Simulation summary

| compound | space group | system | theory | remark | result | measured |
|---|---|---|---|---|---|---|
| cubic Bi2 Ge2 O7 | Fd-3m | +2.4% uniaxial strain along [001] | DD-r²SCANH | - | computed E_gap 4.14 eV | - |
| trigonal Nb4 Se8 Te2 Ti1 | P3m1 | - | r²SCAN+rVV10 | - | electronic density of states near the Fermi level (within about 0.4 eV) 0.521 states/eV per atom | - |
| hexagonal Ni5 Pu1 | P6/mmm | - | DFT (LDA) | - | V/N 12.5 A^3/atom | volume = 13.62 Å³/atom (diffraction) |
| cubic Mg1 Pt1 Ru1 Ta1 | F-43m | - | hybrid DFT (HSE06) | - | V/N 15.5 A^3/atom | - |
| tetragonal As1 In2 O8 V1 | I-4 | - | DFT (r2SCAN) | - | formation energy from the elements -1.94 eV/atom | - |
| cubic V3 Zn1 | Pm-3m | no spin | optB88-vdW | doubtful: it includes the strain energy of another functional's geometry | energy relative to the ferromagnetically initialized configuration 0.74 meV per V atom | - |
| cubic C6 Fe1 Mn1 N6 Rb2 | Fm-3m | - | PBEsol+DMFT | - | largest lasting magnetic moment of any d shell in the paramagnetic regime 4.751 μ_B; instantaneous d-shell moment (maximum over sites) 4.776 μ_B | - |
| tetragonal Cu4 Ga1 Mn1 Sn1 Zn1 | P4/mmm | - | PBEsol+SOC | - | electronic density of states near the Fermi level (within about 0.2 eV) 0.343 states/eV per atom; largest single-site spin moment (m_max) 3.374 μ_B; largest orbital moment magnitude on any atom 0.003 μ_B | - |